Crystal  Space group  System  experimental value  Method  Result
Al2SeS  P63mc  -  -  PET-OMat-S+D3(BJ) (machine-learned potential)  lowest optical phonon at the zone centre (negative if imaginary) 24.48 cm⁻¹
FeSi-type OsSi  -  -  volume 13.22 Å³/atom (diffraction)  DFT (PBE)  volume 13.8 Å³ per atom
Li2FeNi3O8  R-3m  +2.25% biaxial strain in the (0001) plane  -  SevenNet-l3i5 (machine-learned potential)  energy relative to the unstrained cell 5.847 meV/atom; mean in-plane stress, positive in tension 4.154 GPa
ScLuSi2O7  C2, no. 5  -  -  DFT (r2SCAN)  shortest distance from Lu to its first shell of neighbours 2.187 Å; longest distance from Lu to its first shell of neighbours 2.333 Å